optB86b-vdW predicts that LaNi<sub>12</sub>B<sub>6</sub> (Cmc2<sub>1</sub>) has an enthalpy of formation of -0.41 eV/atom.
optB88-vdW gives β-ruthenium tetraphosphide an enthalpy of formation of -0.45 eV/atom.
rVV10 predicts that wolframite-type iron tungstate has a calculated smallest direct gap of 0.08 eV.
In the lab, SmBiW2O9 (Pnma) shows a = 32.38, b = 5.664, c = 3.996 Å (293 K, diffraction, on the paper's own axes). r2SCAN+D3 predicts that SmBiW2O9 (Pnma) has a length of lattice vector a of 32.334 Å, a cell length b of 5.651 Å and a unit-cell edge length c of 3.992 Å.
Measurements on MgB4 (Pnma) find a volume of 9.04 Å³/atom (diffraction). revPBE predicts that MgB<sub>4</sub> (magnesium tetraboride) (Pnma) has an atomic volume of 9.1 Å^3/atom.
RPBE predicts that K<sub>3</sub>GdF<sub>6</sub> (P2<sub>1</sub>/c) (remark: the highest polar mode's) has a TO phonon frequency at Γ of 335 1/cm.
In the lab, NH4Cl (solid, Pm-3m) shows a bulk modulus of 18.2 GPa (single crystal, 300 K, from single-crystal elastic constants, cubic). PBE+D3 predicts that ammonium chloride phase III has a bulk elastic modulus of 27 GPa.
In experiments on CsCl (Pm-3m), the zone-centre TO phonon is 101 cm⁻¹ (table mostly at 300 K). BLYP gives α-CsCl (Pm-3m) a TO phonon frequency at Γ of 60.5 1/cm.
As measured, Ta4AlC3 (P63/mmc) has a highest zone-centre phonon of 685 cm⁻¹ (α, highest Raman-active mode, E1g, Raman spectroscopy). optB86b-vdW predicts that Ta<sub>4</sub>AlC<sub>3</sub> MAX phase (remark: without LO-TO splitting) has a maximum zone-center phonon frequency (no LO-TO splitting) of 680 1/cm.
When ZnAl2O4 (Fd-3m) is measured, the C44 is 139 GPa (spinel, single crystal, 298 K, Brillouin scattering). MS2 gives zinc aluminate spinel an elastic stiffness coefficient c<sub>33</sub> of 305 GPa, an elastic stiffness coefficient c<sub>44</sub> of 145 GPa and an elastic stiffness coefficient c<sub>66</sub> of 145 GPa.
In the lab, Cu4O3 (I41/amd) shows a = 5.84, c = 9.93 Å (paramelaconite, tetragonal). vdW-DF3-opt2 gives paramelaconite (Cu<sub>4</sub>O<sub>3</sub>) a length of lattice vector a of 5.854 Å and a unit-cell edge length c of 9.851 Å.
Experimentally, LiAl (Fd-3m) has a formation enthalpy of -48.1 kJ/mol (298 K). DFT-PBEsol predicts that beta-lithium aluminide has an enthalpy of formation of -0.17 eV/atom.